DFT results

Sn3Ce (space group #221) by RPBE (remark: in its own antiferromagnetic order) => magnetic moment 0.00 μB per atom
In2BP3O12 (space group P63/m) by PBE0 => volume 12.8 Å³ per atom; vs expt.: volume = 12.42 Å³/atom (293 K, diffraction)
orthorhombic YF3 (space group #62) by HSE06 => volume 12.2 Å³ per atom; vs expt.: volume = 11.96 Å³/atom (diffraction)
Pb2VO8Se2Cl (space group #4) by r2SCAN => cohesive energy 4.28 eV per atom
brownmillerite-type Co2Sr2O5 (space group #46) by revPBE+D3 => formation energy -1.79 eV per atom
rutile-type FeF2 by r2SCAN+rVV10 => elastic constant C33 191 GPa, elastic constant C44 36.2 GPa, elastic constant C66 84.5 GPa; vs expt.: C33 = 173.2 GPa (298 K)
Sc2CdS4 thiospinel, geometry optimized with r2SCAN by mTASK => calculated least direct gap 2.21 eV; vs expt.: optical gap = 2.3 eV (spinel, optical absorption)
cubic SnMg2 by PBE => volume 26.4 Å³ per atom; vs expt.: volume = 25.80 Å³/atom (diffraction)
CaTa4O11 (space group P6322) by revPBE (remark: of the electrons alone, at long wavelengths) => refractive index 2.27, birefringence 0.0538
Ga2ZnO4 spinel, geometry optimized with r2SCAN by PBE0 => calculated least direct gap 5.32 eV
monoclinic double perovskite NbYbSr2O6 by B3LYP => calculated band gap 4.59 eV
columbite-type Nb2NiO6 by optB88-vdW => lattice constant a 14.039 Å, lattice constant b 5.714 Å, lattice constant c 5.047 Å; vs expt.: a = 14.023, b = 5.677, c = 5.018 Å (columbite, orthorhombic, 300 K, Pbcn setting, powder XRD, on the paper's own axes)